Simulation summary

PBE predicts that Cd8SSeTe6 (space group Pmm2) has a lattice parameter a of 4.570 Å, a cell parameter along the b axis of 18.30 Å, a unit-cell edge length c of 6.436 Å, a crystal density of 5.478 g/cc, an average nearest-neighbor distance ⟨d<sub>NN</sub>⟩ of 2.743 Å and a shortest center-to-vertex distance in the Se coordination polyhedron of 2.697 Å.
rev-vdW-DF2 predicts that orthorhombic copper gallium oxide (CuGaO<sub>2</sub>) (space group No. 36) (+1% (001) biaxial strain) has a lattice parameter a of 3.233 Å, a cell parameter along the b axis of 5.917 Å, a unit-cell edge length c of 9.864 Å, a crystal density of 5.817 g/cc, an average nearest-neighbor distance ⟨d<sub>NN</sub>⟩ of 1.892 Å and a shortest center-to-vertex distance in the Ga coordination polyhedron of 1.840 Å. In experiments on unstrained CuGaO2 (R-3m), the density is 6.034 g/cm³ (X-ray).
PBE predicts that orthorhombic Hf<sub>2</sub>SnSiO<sub>8</sub> (space group No. 35) has a lattice parameter a of 6.615 Å, a cell parameter along the b axis of 6.661 Å, a unit-cell edge length c of 6.219 Å, a crystal density of 7.656 g/cc, an average nearest-neighbor distance ⟨d<sub>NN</sub>⟩ of 1.931 Å and a shortest center-to-vertex distance in the O coordination polyhedron of 1.830 Å.
PBE predicts that rhombohedral CuAsTe<sub>2</sub> (space group No. 160) (4 GPa) has a lattice parameter a of 3.778 Å, a unit-cell edge length c of 21.78 Å, a crystal density of 7.286 g/cc, an average nearest-neighbor distance ⟨d<sub>NN</sub>⟩ of 2.688 Å and an As-site bond length averaged over the 7 nearest neighbours of 2.770 Å.
PBEsol predicts that Heusler MnNi2Sb (space group Fm-3m) has a lattice parameter a of 5.966 Å, a crystal density of 9.199 g/cc and an average nearest-neighbor distance ⟨d<sub>NN</sub>⟩ of 2.583 Å. As measured, it has a = 6.001 Å (L2_1).
PBEsol predicts that trigonal BaAlGeH (space group No. 156) has a lattice parameter a of 4.328 Å, a unit-cell edge length c of 5.089 Å, a crystal density of 4.785 g/cc, an average nearest-neighbor distance ⟨d<sub>NN</sub>⟩ of 2.148 Å, a shortest center-to-vertex distance in the Al coordination polyhedron of 1.743 Å and a longest Al–neighbour distance in the first coordination sphere of 1.743 Å. Measurements on it find a = 4.344 Å (295 K, powder X-ray diffraction).
PBE+D3(BJ) gives trigonal gold bismuth selenide (AuBiSe<sub>2</sub>) (space group No. 156) (remark: doubtful) a lattice parameter a of 4.332 Å.
PBEsol predicts that tetragonal Mn<sub>2</sub>OSe (space group No. 115) has a lattice parameter a of 3.647 Å, a unit-cell edge length c of 4.711 Å, a crystal density of 5.428 g/cc and an average nearest-neighbor distance ⟨d<sub>NN</sub>⟩ of 2.079 Å.
PBE predicts that L10 CoPt (space group P4/mmm) has a lattice parameter a of 2.691 Å, a unit-cell edge length c of 3.726 Å, a crystal density of 15.63 g/cc and an average nearest-neighbor distance ⟨d<sub>NN</sub>⟩ of 2.663 Å. When CoPt (P4/mmm) is measured, a = 2.691, c = 3.684 Å (diffraction). When CoPt (phase not stated) is measured, the density is 15.7 g/cm³ (X-ray density).
LDA predicts that Co3Pt2Ni3 (space group P-4m2) (+1.6% biaxial strain in the (001) plane) has a lattice parameter a of 3.627 Å, a unit-cell edge length c of 6.992 Å, a crystal density of 13.41 g/cc, an average nearest-neighbor distance ⟨d<sub>NN</sub>⟩ of 2.514 Å, a shortest center-to-vertex distance in the Co coordination polyhedron of 2.508 Å and a longest Co–neighbour distance in the first coordination sphere of 2.565 Å.
PBEsol predicts that rock salt yttrium monosulfide (1 GPa) has a lattice parameter a of 5.441 Å, a crystal density of 4.989 g/cc, an average nearest-neighbor distance ⟨d<sub>NN</sub>⟩ of 2.720 Å, a shortest center-to-vertex distance in the S coordination polyhedron of 2.720 Å, a longest S–neighbour distance in the first coordination sphere of 2.720 Å and a ΔV/V of -0.932 %. When YS (Fm-3m) at ambient pressure is measured, a = 5.466 Å. When YS (cubic, Fm-3m) at ambient pressure is measured, the density is 4.92 g/cm³.
PBE gives CoCuSbP (space group P3m1) (+2% biaxial strain in the (11-20) plane) a lattice parameter a of 3.727 Å, a unit-cell edge length c of 5.536 Å, a crystal density of 7.008 g/cc, an average nearest-neighbor distance ⟨d<sub>NN</sub>⟩ of 2.379 Å, a shortest center-to-vertex distance in the Co coordination polyhedron of 2.265 Å and a longest Co–neighbour distance in the first coordination sphere of 2.618 Å.
PBE predicts that PtPdSi2 (space group Pmn21) has a lattice parameter a of 3.580 Å, a cell parameter along the b axis of 5.620 Å, a unit-cell edge length c of 6.049 Å, a crystal density of 9.761 g/cc and an average nearest-neighbor distance ⟨d<sub>NN</sub>⟩ of 2.443 Å.
PBE gives orthorhombic titanium niobium vanadium oxide (Ti<sub>2</sub>NbVO<sub>8</sub>) (space group No. 47) a lattice parameter a of 2.980 Å, a cell parameter along the b axis of 6.605 Å, a unit-cell edge length c of 6.646 Å, a crystal density of 4.666 g/cc and an average nearest-neighbor distance ⟨d<sub>NN</sub>⟩ of 1.981 Å.
PBE+D3(BJ) predicts that monoclinic hafnium platinum sulfide (HfPtS<sub>4</sub>) (space group No. 10) has a lattice parameter a of 5.634 Å, a cell parameter along the b axis of 3.588 Å, a unit-cell edge length c of 5.863 Å, a crystal density of 7.035 g/cc, an average nearest-neighbor distance ⟨d<sub>NN</sub>⟩ of 2.441 Å and a lattice angle β of the conventional cell of 92.27 degrees.
PBEsol predicts that tetragonal Cd<sub>2</sub>SSe (space group No. 115) (-3% (001) biaxial strain) has a lattice parameter a of 4.088 Å, a unit-cell edge length c of 6.215 Å, a crystal density of 5.368 g/cc, an average nearest-neighbor distance ⟨d<sub>NN</sub>⟩ of 2.547 Å, a shortest center-to-vertex distance in the Cd coordination polyhedron of 2.525 Å and a longest Cd–neighbour distance in the first coordination sphere of 2.612 Å.